Computed values

PbSbAsO6(11-20) (P312), t_film = 10.4 Å; HSE06@PBE; calculated VBM–CBM gap 3.85 eV
Mo3PtTe2Se6 (Pm); rVV10; ΔEf -0.31 eV per atom
cuprite-type Ag2O(1 1 1), t_film = 10.9 Å; PBE+D4; E_vac − E_VBM 5.03 eV
GaScYN3 (P3m1), neutral N self-interstitial (N_i), periodic cell with 24 atoms; WC (remark: doubtful); total spin magnetic moment of the cell 0.000 μB; maximum local spin moment 0.000 μB
CuI (P3m1), 2D slab, 4 monolayers; PBE+D3(BJ) (remark: doubtful); E_vac − E_VBM 4.70 eV; vs expt.: CuI (F-43m): ionisation energy = 6 eV (photoemission threshold)
MgCdZnO3 (P3m1); SevenNet-0 (machine-learned potential); lowest optical phonon frequency at Γ (imaginary shown as negative) 96.24 cm^-1
Cd3Sc(0001) (P63/mmc), t_film = 7.2 Å; r²SCAN (remark: doubtful); work function φ 4.05 eV
SnGe2SeTe2(0 1 0) (Cm), t_film = 8.5 Å; PBE; average nearest-neighbor distance 2.742 Å; z_max − z_min of the slab's atomic positions 6.670 Å; minimum interatomic distance 2.631 Å
HfVO4 (P21/c), (001) surface, 10.2 Å film; PBEsol; work function φ 4.23 eV
ZrHfH4 (C2/m), F atom occupying a H lattice site (F_H) (6-fold site), with 6.25% fluorine; revPBE; density of states within about 0.4 eV of the Fermi energy 0.300 states/eV per atom
In2Pt (Fm-3m); SevenNet-0 (machine-learned potential); mean atomic volume 22.7 A^3/atom; vs expt.: volume = 21.37 Å³/atom (diffraction)
Al2PSb (P3m1); PET-MAD-S 1.6 (machine-learned potential); ΔEf -0.39 eV per atom
ZnMg2Be2O5 (Imm2); LAK (remark: doubtful: it includes the strain energy of another functional's geometry); ΔEf -2.61 eV per atom
MgCa(11-20) (R-3m), t_film = 11.1 Å; AM05; calculated VBM–CBM gap 0.00 eV
WC-type CrC(11-20), t_film = 6.7 Å; PBEsol (remark: doubtful); work function φ 4.35 eV
Cd3SSeTe(0 1 0) (Imm2), t_film = 4.4 Å; GLLB-SC; calculated Eg^dir 2.920 eV
CdAs2 (I4122); MS2; mean atomic volume 24.8 A^3/atom
wurtzite AlN (P63mc), neutral N self-interstitial (N_i), periodic cell with 48 atoms; r²SCAN; largest displacement of a host atom 0.607 Å
wurtzite InP (P63mc), (10-10) surface, 10.7 Å film; RPBE+D3; E_vac − E_VBM 5.02 eV; vs expt.: InP (phase not stated): ionisation energy = 5.69 eV (photothreshold)
SnBa (Cmcm); PBE; ΔEf -0.70 eV per atom
Ti4CN (I-4m2); MACE-MPA-0 (machine-learned potential); mean atomic volume 13.1 A^3/atom
AlGa5As6 (Cm), Sn atom occupying a Ga lattice site (Sn_Ga) (site 3 of 3), with 20% tin; PBE; a-axis lattice constant 7.200 Å; unit-cell edge length b 12.47 Å; c 7.219 Å; average distance from the dopant site to its 4 nearest neighbors 2.696 Å; relative change in volume per atom 6.502 %
SnNiCoSi(1 1 0) (P4mm), t_film = 6.8 Å; PBEsol (remark: doubtful: it includes the strain energy of another functional's geometry); γ_surf 0.93 J/m^2
AlScY2N4 (I4/mmm); PBE; D_calc 4.982 g/cc; average nearest-neighbor distance 2.277 Å; a-axis lattice constant 4.698 Å; c 9.236 Å; avg. distance from Sc to its 6 NNs 2.369 Å; avg. distance from Al to its 6 NNs 2.302 Å
CuAl (P21/m), neutral Al vacancy (V_Al) (10-fold site), periodic cell with 32 atoms; PBEsol; avg. 1NN radial relaxation around the defect (+ outward, − inward) -0.064 Å; largest displacement of a host atom 0.258 Å
Sn2Si3C2Ge3 (R3m); PBEsol (remark: without LO-TO splitting); highest Γ-point phonon frequency 708 cm^-1
Si5C3Ge2 (I-4m2); PBE+D3(BJ); incompressibility 138 GPa
Al4As3P (Pm); PBE; mean atomic volume 23.7 A^3/atom
SiGe3O8 (C2), neutral O vacancy (V_O) (site 4 of 4), periodic cell with 24 atoms; r²SCAN; avg. 1NN radial relaxation around the defect (+ outward, − inward) -0.291 Å; largest displacement of a host atom 0.509 Å
RuNiSi2 (Pmn21), (100) surface, 4.5 Å film; r²SCAN+rVV10 (remark: doubtful); work function φ 4.74 eV
Hf2GeSiO8 (C2/m); GW (G0W0 from PBE); calculated VBM–CBM gap 3.43 eV
Hf2CN (R-3m); r²SCAN; density of states within about 0.4 eV of the Fermi energy 0.208 states/eV per atom